Simulation summary

With rVV10, we obtain for monoclinic Hf4PtS10 (C2/m, no. 12) a directionally averaged hole effective mass (harmonic mean) of 0.931 m0, a Hill-averaged shear modulus GH of 21.89 GPa, a Young's modulus (Voigt–Reuss–Hill average) of 55.22 GPa and a Poisson's ratio (Hill) of 0.261.
With LDA, we obtain for iron-site copper (Cu(Fe)) in Heusler FeCo2Ge (Fm-3m, no. 225) (substitution level 1/8) a DOS within ~0.4 eV of EF of 1.134 states/eV per atom, a degree of spin polarisation around EF of -60.40 %, a net magnetic moment of the simulation cell (spin only) of 37.17 μB and a maximum local spin moment of 2.718 μB.
Calculations on the (0 0 1) face of orthorhombic MnAl2Ge (Cmcm, no. 63) (3.9 Å thick film) with HSE yield a computed band gap Eg of 0.00 eV.
Calculations on rhombohedral CoPd3 (R-3m, no. 166) with GAM yield a DOS within ~0.2 eV of EF of 1.151 states/eV per atom, a ⟨vF⟩ of 3.080 10⁵ m/s, a degree of spin polarisation around EF of -72.32 % and a maximum local spin moment of 2.192 μB. When CoPd3 (alloy, Fm-3m) is measured, the ordered moment is 2 μB (for Co, neutron diffuse scattering).
With r²SCAN, we obtain for tetragonal Sr2Zn3Al5 (P-4m2, no. 115) a lattice parameter a of 4.339 angstrom and a unit-cell edge length c of 11.16 angstrom.
With OFR2, we obtain for rhombohedral MnCo4Ga3 (R-3m, no. 166) a DOS within ~0.4 eV of EF of 0.592 states/eV per atom and a maximum local spin moment of 3.034 μB.
With HSE, we obtain for zirconium-site titanium (Ti(Zr)) (8-fold site) in tetragonal Zr3GeO8 (I-42m, no. 121) (substitution level 1/12) a computed largest eigenvalue gap in the neighborhood of the Fermi level of 4.122 eV and a computed occupied-unoccupied gap of 4.122 eV.
With r²SCAN, we obtain for the (1 0 0) face of tetragonal V5Ru2Fe (I4/mmm, no. 139) (8.3 Å thick film) a work function Φ of 4.79 eV.
With optB86b-vdW, we obtain for TlSe-type TlInTe2 a computed largest eigenvalue gap in the neighborhood of the Fermi level of 0.587 eV and a computed occupied-unoccupied gap of 0.587 eV. In the lab, it shows a band gap of 0.86 eV (indirect).
With GGA-PBEsol, we obtain for tin-site indium (In(Sn)) (site 1 of 3) in tetragonal Ca2IrPd3Sn4 (P-4m2, no. 115) (substitution level 1/16) a ΔE_sub of 0.08 eV.
Calculations on Ti substituting for Nb in K2TaNbO6 (Cm) (1 in 4) with N12 (remark: doubtful: it includes the strain energy of another functional's geometry) yield a ΔE_sub of 1.67 eV.
Calculations on orthorhombic Ru2TaVO8 (Imm2, no. 44) with r²SCAN yield an incompressibility of 261 GPa.